Simulation summary

zinc-blende AlN, Ru-for-Al substitution (Ru_Al), x_Ru = 12.5%; HSE; calculated widest gap near the Fermi level: 1.644 eV; calculated gap between filled and empty levels: 0.000 eV; net spin moment of the cell: 1 μB; largest spin moment on one atom: 0.514 μB [observed: undoped AlN (zincblende, F-43m): band gap = 5.34 eV]
Na2ZnO2 in P21/c, Li substituting for Na (site 1 of 2), 1 in 16; GGA-PBEsol; calculated widest gap near the Fermi level: 1.505 eV; calculated gap between filled and empty levels: 1.505 eV
ordered Sn₀.₅Ge₀.₅S₀.₂₅Se₁.₇₅ in Pm; HSE06+D3(BJ); calculated widest gap near the Fermi level: 0.765 eV; calculated gap between filled and empty levels: 0.765 eV
cubic antiperovskite Ca₃GeO, Na-for-Ca substitution (Na_Ca), 1 out of 24; r²SCAN; calculated widest gap near the Fermi level: 0.276 eV; calculated gap between filled and empty levels: 0.000 eV [observed: undoped Ca3GeO (Imma): band gap = 0.8 eV (powder, diffuse reflectance)]
Cu₃PSSe₃ in Cm; HSE; calculated widest gap near the Fermi level: 1.474 eV; calculated gap between filled and empty levels: 1.474 eV
strontium telluride SrTe₂ in Pnma; HSE; calculated widest gap near the Fermi level: 0.923 eV; calculated gap between filled and empty levels: 0.923 eV
rubidium magnesium antimonide RbMg₄Sb₃ in R3̄m; r²SCAN; calculated widest gap near the Fermi level: 0.995 eV; calculated gap between filled and empty levels: 0.995 eV
CsNbP₂O₈ in C2/m; optB88-vdW; calculated widest gap near the Fermi level: 2.735 eV; calculated gap between filled and empty levels: 2.735 eV
cadmium tin oxide Cd₂SnO₄ in Pbam; BEEF-vdW; calculated widest gap near the Fermi level: 0.451 eV; calculated gap between filled and empty levels: 0.451 eV
intermetallic Ca₈AuBi₅ in I4̄; DD-r²SCANH; calculated widest gap near the Fermi level: 1.050 eV; calculated gap between filled and empty levels: 1.050 eV
orthorhombic CaTiO₃; HSE; calculated widest gap near the Fermi level: 3.952 eV; calculated gap between filled and empty levels: 3.952 eV [observed: band gap = 3.51 eV (powder, 295 K, UV-vis)]
ordered SnGe₀.₅Si₁.₅N₄ in R3m, neutral Sn monovacancy (V_Sn) (4-fold site), 28-site supercell; GAM (remark: doubtful: the moment doesn't fit the electron count, so bands are partly filled on this k-mesh); calculated widest gap near the Fermi level: 0.331 eV; calculated gap between filled and empty levels: 0.000 eV
Na2BiInSe4 in P2/m; HSE; calculated widest gap near the Fermi level: 1.283 eV; calculated gap between filled and empty levels: 1.283 eV
Tl2CuAsO4 in P21; CAM-B3LYP; calculated widest gap near the Fermi level: 6.197 eV; calculated gap between filled and empty levels: 6.197 eV
ordered Mg₀.₅Zn₀.₅S₀.₅Se₀.₅ in Pm; r²SCAN; calculated widest gap near the Fermi level: 2.521 eV; calculated gap between filled and empty levels: 2.521 eV
PtS in P42/mmc; AM05; calculated widest gap near the Fermi level: 0.365 eV; calculated gap between filled and empty levels: 0.365 eV [observed: band gap = 0.64 eV (tetragonal, B17, polycrystal, thermal gap, p-type)]
BaSc2Te4 in Cmcm; r²SCAN+rVV10; calculated widest gap near the Fermi level: 0.385 eV; calculated gap between filled and empty levels: 0.385 eV
Ag₄CdGe₂S₇ in Cc; DSH+SOC; calculated widest gap near the Fermi level: 2.275 eV; calculated gap between filled and empty levels: 2.275 eV
1T-SnSe₂ in P3̄m1, Pd-for-Sn substitution (Pd_Sn), 1 out of 9; OFR2; calculated widest gap near the Fermi level: 0.863 eV; calculated gap between filled and empty levels: 0.863 eV [observed: undoped SnSe2 (CdI2 type (C6), P-3m1): band gap = 1.0 eV (indirect)]
Rb2KAg3Sb2 in R-3m; r²SCAN; calculated widest gap near the Fermi level: 1.567 eV; calculated gap between filled and empty levels: 1.567 eV
ZnSiO₃ in R3m, N-for-O substitution (N_O) (site 1 of 3), x_N = 4.76%; PBE0; calculated widest gap near the Fermi level: 3.590 eV; calculated gap between filled and empty levels: 3.590 eV; net spin moment of the cell: 1 μB; largest spin moment on one atom: 0.590 μB
ordered In₀.₇₅Ga₀.₂₅As₀.₇₅Sb₀.₂₅ in Pmm2; HSE12; calculated widest gap near the Fermi level: 0.457 eV; calculated gap between filled and empty levels: 0.457 eV
magnesium scandium tin nitride MgScSnN₃ in Cc, C-for-N substitution (C_N) (next to 1 Mg, 2 Sc and 1 Sn), 1 out of 24; HSE; calculated widest gap near the Fermi level: 1.635 eV; calculated gap between filled and empty levels: 1.635 eV; net spin moment of the cell: 1 μB; largest spin moment on one atom: 0.521 μB
copper zinc tin sulfide Cu₂ZnSnS₄ in I4̄; OFR2 (remark: doubtful); calculated widest gap near the Fermi level: 0.321 eV
strontium copper indium sulfide SrCuInS₃ in Cmcm, neutral In on the Sr site (In_Sr), 36-site supercell; MS0; calculated widest gap near the Fermi level: 0.769 eV; calculated gap between filled and empty levels: 0.000 eV
Rb₂PdCl₃I in Amm2, neutral Rb monovacancy (V_Rb), 28-site supercell; HSE; calculated widest gap near the Fermi level: 1.565 eV; calculated gap between filled and empty levels: 0.893 eV; net spin moment of the cell: 1 μB; largest spin moment on one atom: 0.273 μB
pyrochlore Tl₂Pt₂O₇; TM; calculated widest gap near the Fermi level: 0.856 eV; calculated gap between filled and empty levels: 0.856 eV
clinopyroxene MgGeO3 in C2/c, B substituting for Ge, 1 in 8; RS-DDH; calculated widest gap near the Fermi level: 3.962 eV; calculated gap between filled and empty levels: 3.962 eV; net spin moment of the cell: 1 μB; largest spin moment on one atom: 0.731 μB [observed: undoped MgGeO3 (Pbca): optical gap = 5.68 eV (polycrystal, 295 K, diffuse reflectance)]
KYGeS₄ in P2₁, Te-for-S substitution (Te_S) (site 3 of 4), 1 out of 16; HSE; calculated widest gap near the Fermi level: 3.068 eV; calculated gap between filled and empty levels: 3.068 eV [observed: undoped KYGeS4 (P21): band gap = 3.15 eV]
barium lanthanum copper telluride BaLaCuTe₃ in Pnma, Se-for-Te substitution (Se_Te) (site 2 of 3), x_Se = 8.33%; HSE; calculated widest gap near the Fermi level: 1.415 eV; calculated gap between filled and empty levels: 1.415 eV
stishovite (SiO2) in P42/mnm, Cd substituting for Si, 1 in 16; LDA; calculated widest gap near the Fermi level: 4.909 eV; calculated gap between filled and empty levels: 0.000 eV [observed: undoped SiO2 (P42/mnm): optical gap = 8.75 eV (single crystal, 290 K, optical absorption threshold)]
AlSCl in C2/m, Te substituting for S, 1 in 12; r²SCAN+D3(BJ); calculated widest gap near the Fermi level: 3.963 eV; calculated gap between filled and empty levels: 3.963 eV